Formula, Symmetry, Method, Result, experimental value
Mn2Pd3Pt3, Pmmm, DFT (r2SCAN), largest on-site spin moment (sphere-integrated) 4.12 Bohr magnetons, -
ScGa5, Cmmm, DFT (r2SCAN), real part of the relative permittivity at 633 nm -26; ε_2 at 633 nm 40, -
BiRuO4, Cmcm, r2SCAN shifted to the HSE06 gap, real part of the refractive index for E ∥ a at 589 nm 4.27; refractive index at 589 nm for light polarized along b 3.42; refractive index n_c at 589 nm 4.15, -
Zr3RuCu, Cmcm, DFT (r2SCAN), spectral reflectance R(λ) at 450 nm 53 %; spectral reflectance R(λ) at 550 nm 56 %; spectral reflectance R(λ) at 633 nm 59 %; spectral reflectance R(λ) at 650 nm 59 %, -
NiAgSb2, P-3m1, DFT (r2SCAN), spectral extent of optical hyperbolicity 0.00 eV; mean imaginary part of the interband dielectric function from 800 to 2500 nm 30, -
La7Pt2Ge2, Imm2, DFT (r2SCAN), total m_s (with SOC) 2.76 μB per formula unit, -
Mg9Cu2Al3Si7, P-6, DFT (r2SCAN), real part of the relative permittivity at 633 nm 17; ε_2 at 633 nm 25, -
Ta4NbRu5, P4/mmm, DFT (r2SCAN), avg. Bader charge (Ta) 1.23 e; avg. Bader charge (Nb) 1.01 e; avg. Bader charge (Ru) -1.19 e, -
KCm2NbO6, C2/m, DFT (r2SCAN), conduction-band effective mass 3.50 m_e, -
Ru4Ir3, P63/m, DFT (r2SCAN), unscreened Drude ħω_p 6.47 eV; unscreened plasma energy (minimum over polarisation directions) 5.77 eV; solar absorptance of an opaque sample 28 %; visible light transmission (VLT) through a 10 nm film 7 %; spectral extent of optical hyperbolicity 0.00 eV; mean imaginary part of the interband dielectric function from 800 to 2500 nm 52, -
ZrTaAlC, P-6m2, DFT (r2SCAN), Im ε_inter at ħω = 3 eV 12; Im ε_inter at ħω = 5 eV 10, -
Ba3Ge2P4, C2/c, r2SCAN+rVV10, shear modulus of elasticity 26.5 GPa; elastic modulus (E) 66.6 GPa; Poisson's ratio (μ) 0.25; ρ_calc 4.33 g/cm3; inverse volume compressibility 45.0 GPa; universal elastic anisotropy index 0.82, -
KTh2(PO4)3, C2/c, DFT (r2SCAN), hole effective mass along b 2.0 m_e; hole band mass in a direction inclined at 2° to [001] 5.4 m_e; hole effective mass at 2° from the a* axis 46 m_e, -
BaCa2LaAu4, R-3m, DFT (r2SCAN), avg. Bader charge (Ba) 1.22 e; avg. Bader charge (Ca) 1.37 e; avg. Bader charge (La) 1.49 e; avg. Bader charge (Au) -1.37 e, -
K4GeO4, P21/c, DFT (r2SCAN), atomic volume 18 Å³/atom, volume 18.23 Å³/atom (diffraction)
VZn, Cmme, DFT (r2SCAN), elastic tensor component C44 38.0 GPa; elastic tensor component C55 109 GPa; elastic tensor component C66 87.6 GPa, -
Fr2AmO3, Cmc21, DFT (r2SCAN), principal component of the electric field gradient at the francium site 7.54 ×10²¹ V/m²; asymmetry parameter of the electric field gradient at Fr 0.39, -
Au8Zn2Sb, C2/m, DFT (r2SCAN), spectral reflectance R(λ) at 450 nm 68 %; spectral reflectance R(λ) at 550 nm 71 %; spectral reflectance R(λ) at 633 nm 73 %; spectral reflectance R(λ) at 650 nm 73 %, -
Ba2In3Ge, Cm, DFT (r2SCAN), shear modulus of elasticity 19.8 GPa; elastic modulus (E) 49.8 GPa; Poisson's ratio (μ) 0.26; ρ_calc 6.04 g/cm3; inverse volume compressibility 33.9 GPa; universal elastic anisotropy index 0.88, -
Sc4Rh2Cu, R-3m, DFT (r2SCAN), N(E_F) 0.62 per eV per atom, -
Sn3Sb2As, I4/mmm, r2SCAN+rVV10, E_form 0.0 eV per atom, -
B2 VRu, Pm-3m, DFT (r2SCAN), fractional change in magnetic moment per fractional change in volume 3.39; inverse volume compressibility 247 GPa, -
La2Ir4PtGe3, P-4m2, DFT (r2SCAN), minimum iridium–germanium bond distance d_min 2.44 Å; minimum iridium–platinum bond distance d_min 2.58 Å; minimum lanthanum–iridium bond distance d_min 3.21 Å, -
LaMg3Ag2, P6/mmm, DFT (r2SCAN), La-5d N(E_F) per eV per La atom 1.66; La-4f N(E_F) per eV per La atom 0.13; Ag-4d N(E_F) per eV per Ag atom 0.032, -